* TiO₂ [Pbcn, No. 60]: r²SCAN compression modulus 220 GPa; vs observed: TiO2 (P42/mnm): bulk modulus = 213 GPa (Hill average of measured elastic constants)
* TiPtSi [F4̄3m, No. 216]: r²SCAN compression modulus 180 GPa
* Ra₄Nb₆O₁₃ [I4/mmm, No. 139]: r²SCAN compression modulus 146 GPa
* CuGeO₃ [Pmmn, No. 59]: r2SCAN+U+rVV10 compression modulus 68 GPa; vs observed: CuGeO3 (Pmma): bulk modulus = 40 GPa (energy-dispersive synchrotron X-ray diffraction)
* CaTh(BO₃)₂ [R3̄, No. 148]: r²SCAN compression modulus 111 GPa
* Pd₁₁Ag₂₄Te [P1, No. 1]: r²SCAN compression modulus 122 GPa
* DyTiFe₁₁ [Imm2, No. 44]: r²SCAN compression modulus 139 GPa
* Ti3P-type Ta₃Ge: r2SCAN+rVV10 compression modulus 218 GPa
* YZrSb [I4/mmm, No. 139]: r²SCAN compression modulus 80 GPa
* Th2CAs [R-3m]: r²SCAN compression modulus 126 GPa
* SnGeF₄ [Aem2, No. 39]: r2SCAN+rVV10 compression modulus 20 GPa
* WMn₄Ge₄ [I4/m, No. 87]: r²SCAN compression modulus 42 GPa
* Ba₃Sr₄Ge₁₃ [P2₁/m, No. 11]: r²SCAN compression modulus 47 GPa
* Mg2ScO2(BO3) [P2/m]: r²SCAN compression modulus 159 GPa
* Pd₄In₃Ge [R3, No. 146]: GGA-PBEsol compression modulus 131 GPa
* ScZr₅ZnSb [Immm, No. 71]: r²SCAN compression modulus 98 GPa
* Sr₂PtO₄ [Pbam, No. 55]: r²SCAN compression modulus 112 GPa
* AcCuAs₂ [Imm2, No. 44]: r2SCAN+rVV10 compression modulus 81 GPa
* CsTiTa₂S₆ [P6₃/mcm, No. 193]: r²SCAN compression modulus 35 GPa
* ScTc2 [Fd-3m]: r²SCAN compression modulus 198 GPa
* Rb₂GdScO₄ [P2/c, No. 13]: r²SCAN compression modulus 94 GPa
* Li₅Be₄Mo₈Si₁₂N₃₂ [C2/m, No. 12]: r2SCAN+rVV10 compression modulus 146 GPa
* Ti₈W₃N₁₂ [C2/m, No. 12]: r²SCAN compression modulus 285 GPa
* Ir₃Be₂Si [P3̄m1, No. 164]: r²SCAN compression modulus 284 GPa
* Na₁₂(CN₂)₅ [C2/m, No. 12]: r2SCAN+rVV10 compression modulus 39 GPa
* WMoRe₂ [Fm3̄m, No. 225]: LDA compression modulus 357 GPa
* Zr₂Se₃ [C2/m, No. 12]: r2SCAN+rVV10 compression modulus 75 GPa
* MnCo [P4mm]: r²SCAN compression modulus 134 GPa
* GaTeBr [P3m1, No. 156]: r2SCAN+D4 compression modulus 21 GPa
* Ti₂Mo₂GeC₃ [P6₃/mmc, No. 194]: r²SCAN compression modulus 244 GPa
* MnScTi₂O₆ [R3, No. 146]: r²SCAN compression modulus 189 GPa
* cubic BaF₂ [Fm3̄m, No. 225]: r²SCAN compression modulus 61 GPa; vs observed: bulk modulus = 56.9 GPa (fluorite, ultrasonics)